## GeSe, atomically thin sheet
PET-OMAD-S (machine-learned potential) results
remark: without LO-TO splitting
maximum zone-center phonon frequency (no LO-TO splitting): 229 cm-1

## CSi₂N₄ [P2₁/m, no. 11], uniaxial [010] strain of +1%
MACE-MPA-0 (machine-learned potential) results
remark: without LO-TO splitting
maximum zone-center phonon frequency (no LO-TO splitting): 947 cm-1

## MgZnGe₂O₆ [R3, no. 146]
SevenNet-l3i5 (machine-learned potential) results
remark: without LO-TO splitting
maximum zone-center phonon frequency (no LO-TO splitting): 658 cm-1

## ScSbSTe₂ [R3m, no. 160]
optB88-vdW results
remark: without LO-TO splitting
maximum zone-center phonon frequency (no LO-TO splitting): 240 cm-1

## Ba₈P₄OH₂ [I4/mmm, no. 139]
MACE-MPA-0 (machine-learned potential) results
remark: without LO-TO splitting
maximum zone-center phonon frequency (no LO-TO splitting): 999 cm-1

## AlB2-type ZrB₂ [P6/mmm, no. 191], uniaxial [112̄0] strain of +1.2%
PET-OMat-S (machine-learned potential) results
remark: without LO-TO splitting
maximum zone-center phonon frequency (no LO-TO splitting): 740 cm-1

## InScN₂ [R3m, no. 160], same cell size and shape as InAlN₂
PBEsol results
remark: without LO-TO splitting
maximum zone-center phonon frequency (no LO-TO splitting): 704 cm-1

## L12 La3In [Pm-3m], -1% biaxial strain in the (110) plane
PBE results
remark: without LO-TO splitting
maximum zone-center phonon frequency (no LO-TO splitting): 104 cm-1

## CrB-type YGe
PET-OMat-S (machine-learned potential) results
remark: without LO-TO splitting
maximum zone-center phonon frequency (no LO-TO splitting): 203 cm-1

## Cu₂AsF [P4̄m2, no. 115]
revPBE results
remark: without LO-TO splitting
maximum zone-center phonon frequency (no LO-TO splitting): 254 cm-1

## WS₂, atomically thin sheet, +2% in-plane biaxial strain
GFN1-xTB (tight binding) results
remark: without LO-TO splitting
maximum zone-center phonon frequency (no LO-TO splitting): 436 cm-1

## Ga₂PAs [R3m, no. 160], same cell size and shape as In₂PAs
PBE results
remark: without LO-TO splitting
maximum zone-center phonon frequency (no LO-TO splitting): 253 cm-1

## alpha-PbO [P4/nmm], -1.5% biaxial strain in the (001) plane, other dimensions held
rev-vdW-DF2 results
remark: without LO-TO splitting
maximum zone-center phonon frequency (no LO-TO splitting): 419 cm-1

## YAlPAs [R3m], on the lattice of InAlPAs
PBEsol results
remark: without LO-TO splitting
maximum zone-center phonon frequency (no LO-TO splitting): 447 cm-1

## zincblende BP, uniaxial [110] strain of -3%
PBE+D3(BJ) results
remark: without LO-TO splitting
maximum zone-center phonon frequency (no LO-TO splitting): 860 cm-1
experiment: unstrained BP (zinc blende, F-43m): highest zone-centre phonon 794 cm⁻¹ (300 K, Raman scattering)

## Cs₂LiGaH₄F₂ [C2/m, no. 12], uniaxial [001] strain of -1%
PBEsol results
remark: without LO-TO splitting
maximum zone-center phonon frequency (no LO-TO splitting): 1496 cm-1

## MgHgSeTe [R3m, no. 160], uniaxial [11̄00] strain of -4.5%
PBEsol results
remark: without LO-TO splitting
maximum zone-center phonon frequency (no LO-TO splitting): 257 cm-1

## HgZnSSe [R3m, no. 160], +3% equibiaxial strain in (0001)
CHGNet 0.3.0 (machine-learned potential) results
remark: without LO-TO splitting
maximum zone-center phonon frequency (no LO-TO splitting): 201 cm-1

## 2H-CuInO₂ [P6₃/mmc, no. 194], under +1.2% shear between [112̄0] and [0001]
PBE results
remark: without LO-TO splitting
maximum zone-center phonon frequency (no LO-TO splitting): 676 cm-1
experiment: unstrained CuInO2 (3-layer polytype, R-3m): highest zone-centre phonon 678 cm⁻¹ (powder, Raman)

## ScTaO4 [P-4m2]
SevenNet-l3i5 (machine-learned potential) results
remark: without LO-TO splitting
maximum zone-center phonon frequency (no LO-TO splitting): 672 cm-1

## Sn₃HfO₈ [Cmmm, no. 65]
r²SCAN results
remark: without LO-TO splitting
maximum zone-center phonon frequency (no LO-TO splitting): 778 cm-1

## rocksalt PbSe
LDA results
remark: without LO-TO splitting
maximum zone-center phonon frequency (no LO-TO splitting): 53 cm-1
experiment: zone-centre TO phonon 44 cm⁻¹ (NaCl type, 77 K)

## 3R-MoSe₂ [R3m, no. 160], -3% equibiaxial strain in (0001)
PET-MAD-S 1.6+D3(BJ) (machine-learned potential) results
remark: without LO-TO splitting
maximum zone-center phonon frequency (no LO-TO splitting): 365 cm-1
experiment: MoSe2 (bilayer, P63/mmc): highest zone-centre phonon 354 cm⁻¹ (few layers, 2 layers, 4 K, near-resonant Raman)

## Na₆NP [P6̄m2, no. 187]
PET-MAD-S 1.6 (machine-learned potential) results
remark: without LO-TO splitting
maximum zone-center phonon frequency (no LO-TO splitting): 303 cm-1

## NbMo [Pm3̄m, no. 221]
LDA results
remark: without LO-TO splitting
maximum zone-center phonon frequency (no LO-TO splitting): 261 cm-1

## NiAl₂ [P3̄m1, no. 164], +1% equibiaxial strain in (0001)
SevenNet-0 (machine-learned potential) results
remark: without LO-TO splitting
maximum zone-center phonon frequency (no LO-TO splitting): 403 cm-1

## ZrSnS₄, atomically thin sheet, uniaxial strain of +3% in the sheet plane, transverse to the shortest primitive vector
PBE results
remark: without LO-TO splitting
maximum zone-center phonon frequency (no LO-TO splitting): 327 cm-1

## GeY₂O₄ [I4/mmm, no. 139]
MACE-MPA-0 (machine-learned potential) results
remark: without LO-TO splitting
maximum zone-center phonon frequency (no LO-TO splitting): 399 cm-1

## GeSi₃ [P3m1, no. 156]
GFN1-xTB (tight binding) results
remark: without LO-TO splitting
maximum zone-center phonon frequency (no LO-TO splitting): 445 cm-1
experiment: Si0.75Ge0.25 (diamond-type random alloy, Fd-3m): highest zone-centre phonon 502 cm⁻¹ (film, 300 K, Raman scattering)

## In₃GaTe₂Se₂ [P3m1, no. 156]
PET-OMAD-S+D3(BJ) (machine-learned potential) results
remark: without LO-TO splitting
maximum zone-center phonon frequency (no LO-TO splitting): 253 cm-1

## SrLaAlO₄ [I4mm, no. 107]
PBEsol results
remark: without LO-TO splitting
maximum zone-center phonon frequency (no LO-TO splitting): 672 cm-1

## AuAlS2 [P-3m1]
PBEsol results
remark: without LO-TO splitting
maximum zone-center phonon frequency (no LO-TO splitting): 382 cm-1